DFT results

Compound & Space group & Case & observed & Functional & Remark & Result \\
\hline
orthorhombic KNa$_2$AuSe$_2$ & Pnnm & - & - & DFT (PBEsol) & - & conduction-band effective mass 0.82 m0 \\
cubic MgZnGa & F$\bar{4}$3m & - & - & PET-OMAD-S (machine-learned potential) & - & mean atomic volume 18.7 Å3/atom \\
trigonal CeIrCoO$_6$ & P312 & - & - & DFT (PBEsol) & - & formation energy per atom -1.69 eV per atom \\
rhombohedral Al$_2$NP & R3m & - & - & rev-vdW-DF2 & without LO-TO splitting & ω$_{max}$(Γ) 634 cm⁻¹ \\
orthorhombic Fr$_2$CuAgS$_4$ & Amm2 & - & - & DFT (PBEsol) & - & formation energy per atom -0.50 eV per atom \\
Nb3Au & Pm-3n & - & volume = 17.56 Å³/atom (diffraction) & DFT (PBEsol) & - & mean atomic volume 17.3 Å3/atom \\
monoclinic ordered Ge$_{0.2}$Si$_{0.8}$ & C2/m & - & - & PBE0 & - & calculated smallest valence-to-conduction band gap at the same k-point 2.127 eV \\
tetragonal In$_2$BiP & P$\bar{4}$m2 & - & - & r2SCAN meta-GGA & - & transverse acoustic velocity v$_T$ in polycrystalline form 1.893 km/s; θ$_D$^el 199.0 K \\
tetragonal TaRuN & P4/nmm & - & - & DFT (PBEsol) & - & mean atomic volume 11.8 Å3/atom \\
tetragonal Pt$_2$IrCu$_3$ & P4/mmm & - & - & MACE-MPA-0 (machine-learned potential) & - & K$_0$ 185 GPa \\
tetragonal ordered Si$_{0.875}$Sn$_{0.125}$ & I$\bar{4}$2m & - & - & HSE06 hybrid DFT & - & calculated bandgap energy 1.02 eV \\
D022 TaAl3 & I4/mmm & - & - & HISS & - & DOS within ~0.2 eV of E$_F$ 0.096 states/eV per atom \\
orthorhombic V$_6$Pd$_2$CuAu & Amm2 & - & - & r2SCAN meta-GGA & - & mean atomic volume 13.8 Å3/atom \\
orthorhombic CaCdO$_2$ & Pnma & - & - & SCAN+rVV10 & - & directional harmonic mean hole mass ⟨1/m$_h$*⟩⁻¹ 1.420 m0 \\
orthorhombic HfV$_2$Mo$_3$ & Cmmm & - & - & PET-MAD-S 1.6 (machine-learned potential) & - & frequency of the lowest Γ-point optical mode (negative values denote imaginary frequencies) 119.0 cm⁻¹ \\
rhombohedral HfInSeS & R3m & - & - & HSE06 hybrid DFT & - & formation energy per atom -1.13 eV per atom \\
alpha-silver gallium oxide & R$\bar{3}$m & -1% isotropic strain within the (0001) plane & - & LAK & - & strain energy per atom 2.756 meV atom⁻¹; mean biaxial stress (tension positive) -2.948 GPa \\
Heusler HfCo$_2$Ga & - & -3% [111] uniaxial strain, lateral dimensions fixed & unstrained HfCo2Ga (L2_1, Fm-3m): saturation moment per atom = 0.135 μB & revTPSS & - & magnetic moment per atom 0.25 μB per atom \\
Nb2GaC MAX phase & P63/mmc & +1.5% biaxial strain in the (0001) plane & - & HSE06 hybrid DFT & without LO-TO splitting & ω$_{max}$(Γ) 650 cm⁻¹ \\
CaNiZn & Imma & - & - & PET-OMat-S (machine-learned potential) & - & Voigt–Reuss–Hill shear modulus 26.59 GPa; Hill Young's modulus E$_H$ 70.14 GPa; Poisson's ratio (Voigt–Reuss–Hill average) 0.319; longitudinal sound speed in the polycrystalline material 4.408 km/s; transverse acoustic velocity v$_T$ in polycrystalline form 2.272 km/s; θ$_D$^el 291.0 K \\
orthorhombic Sr$_2$Ni$_2$SiGe$_5$ & Amm2 & - & - & DFT-LDA & doubtful: it includes the strain energy of another functional's geometry & SrNiSi$_3$–SrNiGe$_3$ mixing energy (I4mm endmembers as reference) 7.711 meV atom⁻¹ \\
Pd2AgCu3 & P4/mmm & - & - & PET-OMAD-S (machine-learned potential) & - & formation energy per atom -0.05 eV per atom \\
orthorhombic MnInSn & Pmmm & - & - & HSE06 hybrid DFT & - & calculated bandgap energy 0.00 eV \\
Na2PbGeSe4 & Cm & +2.25% biaxial strain in the (010) plane & - & HSE06 hybrid DFT & - & mean atomic volume 26.0 Å3/atom \\
monoclinic Re$_3$S$_3$SeTe$_2$ & Cm & - & - & r2SCAN meta-GGA & - & maximum local spin moment 0.475 μ_B \\
γ-titanium aluminide & - & [001], [110] shear strain component = +3.6% & - & WC & - & frequency of the lowest Γ-point optical mode (negative values denote imaginary frequencies) 259.7 cm⁻¹ \\
tetragonal ordered Hf$_{0.5}$Zr$_{1.5}$Pt & P4mm & - & - & DFT (PBEsol) & - & frequency of the lowest Γ-point optical mode (negative values denote imaginary frequencies) 71.95 cm⁻¹ \\
tetragonal MgTi$_2$Pt$_3$ & P4/mmm & - & - & EAM (force field) & doubtful: it relaxed to a cell whose proportions differ from the given one's by over 8% & Voigt–Reuss–Hill shear modulus 33.18 GPa; Hill Young's modulus E$_H$ 91.71 GPa; single-crystal elastic constant C11 193.5 GPa; single-crystal elastic constant C12 69.45 GPa; single-crystal elastic constant C13 114.4 GPa; single-crystal elastic constant C33 190.3 GPa \\
hexagonal ScSeH & P$\bar{6}$m2 & - & - & DFT-LDA & - & mean atomic volume 13.0 Å3/atom \\
rhombohedral Sn$_2$Ge$_3$SeTe$_4$ & R3m & - & - & rVV10 & without LO-TO splitting & ω$_{max}$(Γ) 163 cm⁻¹ \\
tetragonal TiRh$_2$Li & P4/mmm & - & - & r2SCAN meta-GGA & doubtful & c-axis resistivity–mean free path product 9.147 10⁻¹⁶ Ω m² \\
Sr3CaMg2 & P4/mmm & - & - & r2SCAN meta-GGA & - & ab-plane electron-phonon resistivity at 300 K 22.52 micro-ohm cm; phonon-limited electrical resistivity ρ$_c$ at 300 K 25.89 micro-ohm cm; electron-phonon interaction constant lambda 0.260; conduction-electron mean free path at 300 K 8.554 nm \\